First-principles data

Within HSE06@PBE, anatase-type ZrO₂ (uniaxial strain ∥ [001]: +3%) is found to have a calculated smallest direct gap of 6.253 eV. Experiment gives unstrained ZrO2 (monoclinic, P21/c) a smallest direct gap of 5.3 eV (electron energy loss spectroscopy).
Within HSE06@PBE, a nanosheet of MoSeTe (biaxial in-plane strain ε = -1.2%) is found to have a calculated smallest direct gap of 2.119 eV.
Within PBE0@PBE, K₂AlBZrO₆ [#160] is found to have a calculated smallest direct gap of 5.889 eV.
Within HSE06, Pb3ZrHf2O9 [Cmmm] is found to have a calculated smallest direct gap of 3.502 eV.
BN [#187] (uniaxial strain ∥ [112̄0]: +0.5%) was studied in GW (G0W0@PBE), where its calculated smallest direct gap equals 5.887 eV. Measurements on BN (hexagonal (h-BN), P63/mmc) find a smallest direct gap of 6.45 eV (film, doped, 300 K, photocurrent excitation spectroscopy).
Within PBEsol, a sheet of Ge2S3Se (on the lattice of Sn2S3Se) is found to have a calculated smallest direct gap of 0.700 eV.
hexagonal CdTe [#186] was studied in LDA, where its calculated smallest direct gap equals 0.563 eV. As measured, CdTe (P63mc) has a band gap of 1.47 eV (film, UV-Vis absorption).
Si3Ge2Sn [Imm2] (+1% biaxial strain in the (001) plane) was studied in GW (G0W0@PBE), where its calculated smallest direct gap equals 0.634 eV.
A nanosheet of CdCl₂ (biaxial in-plane strain ε = +2%) was studied in vdW-DF2, where its calculated smallest direct gap equals 3.500 eV.
Within optB88-vdW, CdSn3O4 [P4mm] is found to have a calculated smallest direct gap of 1.453 eV.
Within PBEsol, chalcopyrite ZnSnP₂ [#122] is found to have a calculated smallest direct gap of 0.773 eV. When it is measured, the band gap is 1.45 eV (chalcopyrite).
Sn3GeO8 [C2/m] was studied in PBE0@PBE, where its calculated smallest direct gap equals 3.026 eV.
Within HSE06@PBE, TlCl [Cmcm] (+0.5% biaxial strain in the (100) plane) is found to have a calculated smallest direct gap of 2.927 eV. Measurements on unstrained TlCl (CsCl structure, Pm-3m) find a smallest direct gap of 3.41 eV (4.2 K, X6+ to X6-).
HfTiO4 [P21/m] was studied in PBE0, where its calculated smallest direct gap equals 6.032 eV.
Within PBEsol, Li₄CaN₂ [#141] ((001)-plane biaxial strain: +2.4%) is found to have a calculated smallest direct gap of 1.462 eV.
ordered Sn₀.₂Si₀.₈C [#160] ((0001)-plane biaxial strain: +4.5%) was studied in PBE, where its calculated smallest direct gap equals 2.306 eV.
Within HSE06@PBE, SnWO5 [Pm] is found to have a calculated smallest direct gap of 2.909 eV.
Ga₅AlP₆ [#6] ((001)-plane biaxial strain: +1.5%) was studied in HSE06@PBE, where its calculated smallest direct gap equals 2.171 eV.
Within PBE+D3, MgSnO2 [P4mm] (at 2 GPa) is found to have a calculated smallest direct gap of 1.762 eV.
Within WC, ordered Cd₀.₅Zn₀.₅S [#156] is found to have a calculated smallest direct gap of 1.143 eV.
LiMgP [#129] was studied in PBEsol, where its calculated smallest direct gap equals 1.728 eV.
Within PBEsol, anti-Ruddlesden–Popper Ca₄Bi₂O (uniaxial strain ∥ [001]: +3%) is found to have a calculated smallest direct gap of 1.038 eV.
Within HSE06, rock-salt BaS [#225] is found to have a calculated smallest direct gap of 3.369 eV. In the lab, BaS (Fm-3m) shows a smallest direct gap of 3.94 eV (NaCl type, single crystal, 2 K, direct gap at X point).
Be₄TeO₇ [#216] ((111)-plane biaxial strain: -1%) was studied in PBE, where its calculated smallest direct gap equals 1.244 eV.